- CdZnGa4O8 in F-43m: vdW-DF-cx volume per atom 11.2 Å3/atom
- Zn2InAl3O8 in R-3m, pressurized to 4 GPa: r2SCAN volume per atom 10.0 Å3/atom
- BaSe2 in I4/mmm: r2SCAN volume per atom 33.9 Å3/atom; vs observed: BaSe2 (C2/c): volume 33.10 Å³/atom (diffraction)
- SnGe4Si in P3m1, -2.25% biaxial strain in the (11-20) plane: PBE volume per atom 24.4 Å3/atom